Computed values

When LiInTe2 [P-3m1] (at 6 GPa) is calculated with HSE06, the a-axis lattice constant is 4.088 Å, the c is 6.546 Å, the calculated density is 6.606 g cm⁻³, the average nearest-neighbor distance is 2.853 Å, the shortest In nearest-neighbour distance is 2.912 Å and the maximum first-shell bond length around indium is 2.912 Å. Experiment gives LiInTe2 (tetragonal, I-42d) at ambient pressure a density of 4.87 g/cm³.
We ran MGGAC on KClF6 [R-3] (+2.25% uniaxial strain along [11-20], other dimensions held) and found that its calculated minimum vertical band gap is 3.647 eV.
We ran HSE06 on AlLaGe [#191] (remark: doubtful: it includes the strain energy of another functional's geometry) and found that its formation energy per atom is -0.68 eV per atom.
When InGaAl2Sb2As2 [Cm] is calculated with PET-MAD-S 1.6 (machine-learned potential), the volume is 27.2 Å³/atom.
When AlGa3NAs3 [#25] is calculated with PBEsol, the lowest zone-center optical phonon frequency (negative if imaginary) is 60.74 cm^-1.
When GaB2N2Sb [#156] is calculated with r²SCAN+rVV10, the calculated density is 5.333 g cm⁻³, the average nearest-neighbor distance is 1.924 Å, the a-axis lattice constant is 2.738 Å, the c is 23.12 Å and the Sb-site bond distance averaged over the first neighbor shell is 2.918 Å.
When SeICl [#1] is calculated with optPBE-vdW (remark: without LO-TO splitting), the ω_max(Γ) is 326 cm^-1.
We ran PBEsol on MoGe [#129] and found that its bulk modulus K is 202 GPa.
When MoGeAs [#129] (lattice fixed to that of NbGeAs) is calculated with HISS+SOC, the calculated VBM–CBM gap is 0.00 eV.
We ran SevenNet-0 (machine-learned potential) on AuMoSe4 [#10] and found that its bulk modulus K is 36 GPa.
When chalcopyrite InAgSe2 is calculated with PBEsol+D3(BJ), the volume is 26.4 Å³/atom. Experiment gives it a volume of 27.27 Å³/atom (diffraction).
We ran PET-OMat-S (machine-learned potential) on Zn2STe [P3m1] (-1.5% uniaxial strain along [0001]) and found that its volume is 24.6 Å³/atom.